Computed values

crystal & space group & case & functional & mean atomic volume [Å^3/atom] & lab value \\
\hline
Cd2FeHgTe4 & Pmm2 & +2.25% uniaxial strain along [010] & hybrid DFT (HSE06) & 34 & - \\
S & Pnnm & - & r2SCAN+D3(BJ) & 26 & volume = 26.05 Å³/atom (diffraction) \\
RuAl₅ & P4/mmm & - & PET-OMat-S (machine-learned potential) & 16 & - \\
SnBiS & C2/m & - & vdW-DF-cx & 30 & - \\
RbTl₂TaSe₄ & I4̄2m & - & PET-OMat-S (machine-learned potential) & 35 & - \\
1T-titanium diselenide & P3̄m1 & +0.75% uniaxial strain along [1-100] & rev-vdW-DF2 & 21 & unstrained TiSe2 (P-3m1): volume = 21.60 Å³/atom (diffraction) \\
Sc₅CuSe₆S₂ & R3m & +1% biaxial strain in the (0001) plane & CHGNet 0.3.0+D3(BJ) (machine-learned potential) & 23 & - \\
CoNiGeSi & Pm & -0.5% biaxial strain in the (001) plane & DFT (PBEsol) & 12 & - \\
Cs2CaMgAg2S4 & C222 & - & hybrid DFT (HSE06) & 30 & - \\
PuZn₂ & Fd3̄m & - & DFT (LDA) & 17 & volume = 19.47 Å³/atom (diffraction) \\
Ni₅AuIn₂ & I4/mmm & - & AM05 & 13 & - \\
Fe₂S₃N & C2/m & C2/m order with 50% unlike pairs & r2SCAN+rVV10 & 12 & - \\
ordered Si₀.₅Ge₀.₃₇₅Sn₀.₁₂₅ & Amm2 & at 2 GPa & DFT (PBEsol) & 22 & - \\
nitrogen dioxide & P1̄ & at 6 GPa & PET-MAD-S 1.6+D3(BJ) (machine-learned potential) & 10 & NO2 (P21/c) at ambient pressure: volume = 13.54 Å³/atom (228 K, diffraction) \\
HfZrPtCo & F4̄3m & - & MS0 & 17 & - \\
B2 iron monosilicide & - & - & PET-OMAD-S (machine-learned potential) & 10 & - \\
open-framework silicon (Si24) & - & +0.8% uniaxial strain along [001] & modified Tersoff (force field) & 22 & unstrained Si (Fd-3m): volume = 20.02 Å³/atom (diffraction) \\
NbRh & Pmma & - & DFT (r2SCAN) & 16 & NbRh (P4/mmm): volume = 15.38 Å³/atom (diffraction) \\
Mo₂WGe₂ & P4/mbm & - & DFT (r2SCAN) & 15 & - \\
Au4Ag4Si & I4/mmm & - & DFT (r2SCAN) & 17 & - \\
Ca₃Fe₂O₅Br₂ & I4/mmm & -1.5% biaxial strain in the (001) plane & r2SCAN+D3(BJ) & 15 & - \\
Pd9AlSn2 & P4/mmm & - & DFT (r2SCAN) & 16 & - \\
CdMg4O5 & I4/mmm & - & SevenNet-0 (machine-learned potential) & 11 & - \\
TiTaIrNi5 & Pmm2 & -1.5% biaxial strain in the (010) plane & PET-OMat-S (machine-learned potential) & 12 & - \\
CsIF6 & R-3 & - & rSCAN & 19 & - \\
Ga₂SeSTe & Cc & - & DFT (PBEsol) & 27 & - \\
SnGeSeTe & R-3m & R-3m order with 38% unlike pairs & DFT (r2SCAN) & 27 & - \\
Ba2HgAs2 & Cmc21 & - & PET-OMat-S (machine-learned potential) & 34 & - \\
ordered Li₂PdGa₀.₅Al₀.₅ & P6̄m2 & - & PET-OMat-S (machine-learned potential) & 16 & - \\
LaNiO₆I & P312 & - & r2SCAN+rVV10 & 13 & - \\
PbZn2O3 & Immm & at 5 GPa & AM05 & 12 & - \\
Mo₃CAs & Cmcm & +1% biaxial strain in the (001) plane & DFT (r2SCAN) & 14 & - \\